First-principles data

MgZn4CdO6 (space group C2) was studied in HSE06@PBE, where its calculated energy band gap equals 2.44 eV. bismuth telluride chloride (space group P6_3mc) was studied in HSEsol, where its calculated energy band gap equals 1.66 eV. In the lab, BiTeCl (P63mc) shows a band gap of 0.7 eV (polar hexagonal layered, optical spectroscopy). the C54 titanium disilicide (010) surface (d_slab = 10.2 Å) was studied in AM05, where its calculated energy band gap equals 0.00 eV. In experiments on bulk TiSi2 (Fddd), the band gap is 0 eV (a metal, no gap). the RbBSe3 (010) surface (space group P2_1/c) (d_slab = 18.4 Å) was studied in HSE06@PBE, where its calculated energy band gap equals 2.56 eV. Within WC, FeB-type TiSi (space group Pnma) is found to have a calculated energy band gap of 0.00 eV. Experiment gives it a band gap of 0 eV (metallic, no gap). ordered PbSe0.5Te0.5 (space group R-3m) was studied in HSE06, where its calculated energy band gap equals 1.06 eV. In experiments on PbSe0.5Te0.5 (alloy, Fm-3m), the band gap is 0.3 eV (300 K, optical gap). Within r2SCAN, a thin film exposing the (101) face of Th2Cu (thickness of about 9 Å, with substitution of the outermost Cu by Zn) is found to have a calculated energy band gap of 0.00 eV. Within PBE+D3(BJ), the (11-20) surface of CaHCl (space group P63/mmc) (3.8 Å film) is found to have a calculated energy band gap of 3.08 eV. ScMnAu4 (space group C2/m) was studied in PBE, where its calculated energy band gap equals 0.00 eV. Within HSE06@PBE, a two-dimensional (2D) nanosheet of 3R-gallium(II) selenide (4-layer stack) is found to have a calculated energy band gap of 1.77 eV. Experiment gives GaSe (R3m) a band gap of 2.3 eV (film, doped, 3 layers, 77 K, Scanning tunnelling spectroscopy). Within PBEsol, the B3 magnesium selenide (110) surface (d_slab = 10.5 Å) is found to have a calculated energy band gap of 2.67 eV. When bulk MgSe (zincblende, F-43m) is measured, the band gap is 4.0 eV. The (11-20) surface of wurtzite GaP (space group P63mc) (7.7 Å film) was studied in optB88-vdW, where its calculated energy band gap equals 1.72 eV. Measurements on GaP (wurtzite, P63mc) find a band gap of 2.13 eV (nanostructure, 4 K). the PbSn4Se5 (100) surface (space group I4/mmm) (d_slab = 6.5 Å) was studied in LDA, where its calculated energy band gap equals 0.00 eV. the ordered Hf0.5Zr0.5O2 (100) surface (space group Pmmn) (d_slab = 7.1 Å) was studied in r2SCAN, where its calculated energy band gap equals 4.04 eV. The (100) surface of Pb3CdTe4 (space group C2/m) (7.3 Å film) was studied in HSE06@PBE, where its calculated energy band gap equals 0.77 eV. Within PW91, zinc-blende ZnS (space group F-43m) is found to have a calculated energy band gap of 1.99 eV. In experiments on it, the band gap is 3.67 eV (zinc-blende, 298 K, direct, optical absorption). Within PBE0@PBE, PbCdS2O6 (space group Pm) is found to have a calculated energy band gap of 4.63 eV. Within HSE06, the PbSnSe2 (11-20) surface (space group R-3m) (d_slab = 8.7 Å) is found to have a calculated energy band gap of 1.44 eV. InGaAlPAs2 (space group Pm) was studied in HSE06@PBE, where its calculated energy band gap equals 1.45 eV. A two-dimensional (2D) nanosheet of ordered WTe0.25S1.75 was studied in HSE06 (remark: doubtful: the step to a band edge, which was taken from another method's bands, may not hold here), where its calculated energy band gap equals 0.45 eV. Within PBE, the (001) surface of diamond cubic Si (space group Fd-3m) (16.3 Å film, hydrogen-capped) is found to have a calculated energy band gap of 0.97 eV. As measured, bulk Si (adamantine, Fd-3m) has a band gap of 1.12 eV (300 K). Within PBE+D3(BJ), ordered Na1.5Li1.5Bi (space group P-6m2) is found to have a calculated energy band gap of 0.20 eV. Within PBE0@PBE, the indium(III) phosphide (110) surface (d_slab = 12.6 Å) is found to have a calculated energy band gap of 2.21 eV. In the lab, bulk InP (F-43m) shows a band gap of 1.3 eV (300 K). A two-dimensional (2D) nanosheet of Hg2AsI (space group R3m) (3-layer stack) was studied in WC (remark: doubtful: the gap is so narrow that the bands may be crossed or inverted), where its calculated energy band gap equals 0.05 eV. Within PBEsol, a thin film exposing the (100) face of BaIn4 (thickness of about 7 Å, with substitution of the outermost In by Mg) is found to have a calculated energy band gap of 0.00 eV. Within HSE06@PBE, a sheet of Janus SnSSe (space group P3m1) (1 layer) is found to have a calculated energy band gap of 1.60 eV. In experiments on SnSSe (alloy, P-3m1), the band gap is 1.59 eV (nanostructure, diffuse reflectance). Within RPBE, ZrCo6Si6 (space group P6/mmm) is found to have a calculated energy band gap of 0.00 eV. Within HSE06, HfZrTi2N4O2 (space group P1) is found to have a calculated energy band gap of 2.83 eV. Within PBE, cubic strontium fluoride is found to have a calculated energy band gap of 7.02 eV. the Al2Ge2O7 (001) surface (space group C2/c) (d_slab = 13.7 Å) was studied in r2SCAN+rVV10, where its calculated energy band gap equals 4.03 eV. A (001) film of Ba2SnO4 (about 13 Å thick, with Pb for the outermost Ba) was studied in HSE06, where its calculated energy band gap equals 3.54 eV. the ordered Ge0.75Sn0.25 (10-10) surface (space group P-3m1) (hydrogen-terminated film, 14.4 Å thick) was studied in HSE06, where its calculated energy band gap equals 0.79 eV.